First-principles data

* tetragonal Mg₈Ni [I4/mmm]: DFT (r2SCAN) Vzz(Ni) -0.82 ×10²¹ V/m², quadrupole asymmetry parameter for nickel 0.00, magnitude of the Ni quadrupole coupling constant 3.22 MHz, highest Ni NQR frequency 1.61 MHz
* tetragonal Na₂CuSiS₄ [I4̄]: DFT (r2SCAN) width of the fully spin-polarized energy window below the VBM 0.06 eV, onset of opposite-spin states above the bottom of the conduction band 3.24 eV
* rhombohedral germanium diiodide [R3̄m]: r2SCAN+rVV10 E_above_hull 0.0 meV atom⁻¹, cohesive energy (E_coh) 2.63 eV atom⁻¹, D_calc 5.06 g cm⁻³, energy of formation including the spin-orbit interaction -0.294 eV atom⁻¹ [expt.: GeI2 (P-3m1): cohesive energy 2.31 eV per atom (heats of formation), formation enthalpy -77.83 kJ/mol, or -0.2689 eV/atom (powder, 298 K, solution calorimetry)]
* trigonal Ti₈Ga₄CN₃ [P3̄m1]: DFT (r2SCAN) shortest Ti–N bond length 2.08 Å, shortest Ti–C bond length 2.09 Å, shortest Ti–Ga bond length 2.77 Å
* CaYAuTe3 [C2/m]: r2SCAN+rVV10 Ca 3d projected DOS at the Fermi level (states/eV per Ca atom) 0.006, Y 4d projected DOS at the Fermi level (states/eV per Y atom) 0.011, Au 5d projected DOS at the Fermi level (states/eV per Au atom) 0.008, Te 5s projected DOS at the Fermi level (states/eV per Te atom) 0.00, Te 5p projected DOS at the Fermi level (states/eV per Te atom) 0.016
* hexagonal YZr₃ [P6̄m2]: DFT (r2SCAN) average Bader charge of Y 0.72 e, average Bader charge of Zr -0.16 e
* trigonal RbCoTc₂O₈ [P3̄]: r2SCAN+U magnetization 0.12 T, spin polarisation P(EF) -100 %
* orthorhombic FeIrPt₂ [Cmmm]: DFT (r2SCAN) optical absorption per unit volume of a small spherical particle in water between 400 and 700 nm 11 μm²/μm³, optical absorption per unit volume of a small spherical particle in water between 700 and 1350 nm 3.2 μm²/μm³
* Ag6Au [R-3m]: DFT (r2SCAN) R at λ = 450 nm 78 %, R at λ = 550 nm 95 %, R at λ = 633 nm 96 %, R at λ = 650 nm 96 %
* monoclinic Rb₂Cd₃Br₈ [C2/m]: r2SCAN+rVV10 shifted to the HSE06 gap n (λ = 589 nm, E nearly ⊥ bc) 1.83, 589 nm refractive index for polarization 3° off the c-axis 1.84, refractive index along the b axis at 589 nm 1.85
* hexagonal Na₂MnH₉ [P6̄2m]: r2SCAN + SOC Eg (r2SCAN+SOC) 4.14 eV
* trigonal VMoTeSe₃ [P3m1]: r2SCAN+rVV10 C11 144 GPa, C12 34.4 GPa, C13 16.4 GPa, C33 45.6 GPa, C44 13.1 GPa, C14 -0.3 GPa